CuAlSnS4 (I-4) by HSE06 -> calculated direct band gap 2.434 eV
Al5PSb4 (I-4), -1.2% biaxial strain in the (001) plane by PBEsol (remark: without LO-TO splitting) -> ω_max(Γ) 398 cm^-1
Bi₂SrO₄ (C2/m, No. 12), on the lattice of CaBi2O4 by PBEsol -> calculated energy gap 1.66 eV
La2Pt2Mg (C2/m) by LDA -> electronic DOS in a window of about ±0.4 eV centered on the Fermi energy 0.767 states/eV per atom
InAlSi₂O₇ (C2, No. 5) by r²SCAN -> electron effective mass 0.45 m₀
RhMo₃ (P6₃/mmc, No. 194) by r2SCAN+SOC -> atomic volume 15.2 A^3/atom
PbO₂ (Pnnm, No. 58), at 1.5 GPa by PBEsol (remark: doubtful: the cell may not be fully relaxed) -> unit-cell edge length a 4.958 Å, b 4.981 Å, average distance from each atom to its closest neighbor 2.161 Å, d_min(Pb–first shell) 2.161 Å
hexagonal LiO (P6₃/mmc, No. 194), -1.5% uniaxial strain along [11-20] by PBEsol (remark: without LO-TO splitting) -> ω_max(Γ) 829 cm^-1 [observed: unstrained LiO (P63/mmc): highest zone-centre phonon 790 cm⁻¹ (powder, Raman)]
CuZn₃O₄ (Pm3̄m, No. 221) by vdW-DF3-opt1 -> atomic volume 9.6 A^3/atom
SiH₃Br (Cmc2₁, No. 36) by LDA -> atomic volume 14.7 A^3/atom
AlPSiSe (P3m1, No. 156) by SCAN+rVV10 -> atomic volume 22.6 A^3/atom
V₂Cu₂MgBaO₈ (P3̄, No. 147) by PET-OMAD-S (machine-learned potential) -> lowest zone-center optical phonon frequency (negative if imaginary) 78.58 cm^-1
AgCuSe₄O₁₀ (P1̄, No. 2) by rVV10 -> VRH shear modulus G 14.97 GPa, E_Hill 37.91 GPa, maximum local spin moment 0.478 μ_B, energy relative to the composition-weighted average of AgSe₂O₅ and CuSe₂O₅ in their C2/c forms 1.389 meV per atom, ν_VRH 0.266
Al₂AsBi (I4̄2d, No. 122) by PET-OMAD-S (machine-learned potential) -> enthalpy of formation -0.13 eV per atom
ScRb₃Cl₆ (R3̄, No. 148) by PBEsol -> elastic tensor component C33 19.20 GPa, elastic tensor component C44 4.81 GPa, frequency of the highest optical mode at Γ in the computed cell 284.5 cm^-1, ν_VRH 0.360, longitudinal sound velocity v_l (polycrystalline) 2.876 km/s, polycrystalline transverse sound velocity 1.344 km/s
ZnRb₃F₆ (P1̄, No. 2) by HSE06 (remark: doubtful: this method may have relaxed the cell to another structure than the given one) -> lowest zone-center optical phonon frequency (negative if imaginary) 40.94 cm^-1